{"formula": "orthorhombic Ag3PtNb2", "sg": "Pmm2, #25", "xc": "r2SCAN", "average volume per atom [Å^3/atom]": 17}
{"formula": "orthorhombic BiTl2IrO8", "sg": "Cmmm, #65", "xc": "PBEsol", "density of states N(E) averaged over approximately EF ± 0.4 eV [states/eV per atom]": 0.338, "near-EF spin polarization [%]": 16.63, "maximum spin magnetic moment on a single atom [μB]": 0.598}
{"formula": "trigonal AlNiRu", "sg": "P3m1, #156", "xc": "r2SCAN", "remark": "doubtful", "average volume per atom [Å^3/atom]": 13}
{"formula": "monoclinic Pb2Zn2GeO8", "sg": "C2/m, #12", "xc": "mBJ", "remark": "doubtful", "orientationally averaged effective hole mass (harmonic average) [m_e]": 2.194}
{"formula": "rhombohedral Ni3WV3Si5", "sg": "R3m, #160", "xc": "r2SCAN", "density of states N(E) averaged over approximately EF ± 0.4 eV [states/eV per atom]": 0.506, "near-EF spin polarization [%]": 15.98, "maximum spin magnetic moment on a single atom [μB]": 0.900}
{"formula": "NiPtBi3", "sg": "P21/m", "xc": "PET-OMAD-S (machine-learned potential)", "average volume per atom [Å^3/atom]": 23}
{"formula": "monoclinic chromium selenide bromide (CrSeBr)", "sg": "C2/m, #12", "xc": "HSE06", "remark": "doubtful: it includes the strain energy of another functional's geometry", "heat of formation [eV per atom]": -1.0}
{"formula": "Cu2SnBi", "sg": "P3m1", "xc": "N12", "density of states N(E) averaged over approximately EF ± 0.4 eV [states/eV per atom]": 0.369}
{"formula": "LiAg2Cl3", "sg": "Cmcm", "xc": "MN15-L", "energy at which optical absorption first reaches 10 per micrometre [eV]": 4.382, "reflectance R at λ = 589 nm [%]": 10.98, "n(589 nm)": 1.991, "extinction coefficient at 589 nm": 0.000, "n(193 nm)": 2.013, "extinction coefficient at 193 nm": 0.639}
{"formula": "orthorhombic Zn2HgTe3", "sg": "Imm2, #44", "xc": "PBEsol", "vt (polycrystal) [km s⁻¹]": 1.749, "Debye temperature from elastic wave velocities [K]": 187.6}
{"formula": "tetragonal VTaSi2As2", "sg": "P4mm, #99", "xc": "PBEsol", "average volume per atom [Å^3/atom]": 15}
{"formula": "tetragonal AlTaTi2", "sg": "P4/mmm, #123", "xc": "r2SCAN", "a-axis length [Å]": 3.293, "cell length c [Å]": 6.240, "theoretical density [g/cc]": 7.451, "average nearest-neighbor distance ⟨dNN⟩ [Å]": 2.797}
{"formula": "tetragonal CuAg2SiSe4", "sg": "I-42m, #121", "xc": "r2SCAN", "heat of formation [eV per atom]": -0.3}
{"formula": "In3S4", "sg": "Fd-3m", "case": "+2% biaxial strain in the (001) plane, other dimensions held", "xc": "r2SCAN", "average nearest-neighbor distance ⟨dNN⟩ [Å]": 2.629, "minimum first-shell coordination distance d_min of S [Å]": 2.607, "longest S–neighbour distance in the first coordination sphere [Å]": 2.707}
{"formula": "wurtzite HgSe", "sg": "P63mc", "xc": "LDA", "structural energy difference relative to the P63/mmc form [meV atom⁻¹]": -103.8}
{"formula": "tetragonal Zr2Ge", "sg": "P4/nmm, #129", "xc": "HSE12s", "computed band-gap energy [eV]": 0.0}
{"formula": "AuAgF6", "sg": "P312", "xc": "r2SCAN", "remark": "doubtful", "computed band-gap energy [eV]": 0.6}
{"formula": "sillimanite (Al2SiO5)", "xc": "r2SCAN", "computed direct band gap [eV]": 6.139, "experiment": "band gap = 9.1 eV (single crystal, XPS valence edge plus core-level electron energy loss onset)"}
{"formula": "monoclinic TiNaSe2", "sg": "C2/c, #15", "xc": "LAK", "maximum spin magnetic moment on a single atom [μB]": 0.915}
{"formula": "tetragonal ZFO (ZnFe2O4)", "sg": "I41/amd, #141", "xc": "MS-B86bl", "remark": "doubtful: it includes the strain energy of another functional's geometry", "heat of formation [eV per atom]": -1.2, "experiment": "ZnFe2O4 (franklinite, Fd-3m): formation enthalpy = -1188.1 kJ/mol (298.15 K)"}
{"formula": "Be2CdTe3", "sg": "I4/mmm", "xc": "r2SCAN+SOC", "density of states N(E) averaged over approximately EF ± 0.2 eV [states/eV per atom]": 0.325}
{"formula": "trigonal MnLiKCl6", "sg": "P312, #149", "xc": "PBEsol", "remark": "doubtful", "orientationally averaged effective hole mass (harmonic average) [m_e]": 3.595}
{"formula": "CaAl2Te4", "sg": "I422", "case": "+3% biaxial strain in the (110) plane", "xc": "LMBJ", "orientationally averaged effective hole mass (harmonic average) [m_e]": 0.602}
{"formula": "monoclinic ordered GeSe0.75Te0.25", "sg": "Pm, #6", "case": "-0.8% uniaxial strain along [010]", "xc": "rev-vdW-DF2", "orientationally averaged effective hole mass (harmonic average) [m_e]": 0.320, "E_strained − E_unstrained [meV atom⁻¹]": 0.228, "applied uniaxial stress (σ > 0 for tension) [GPa]": -0.382}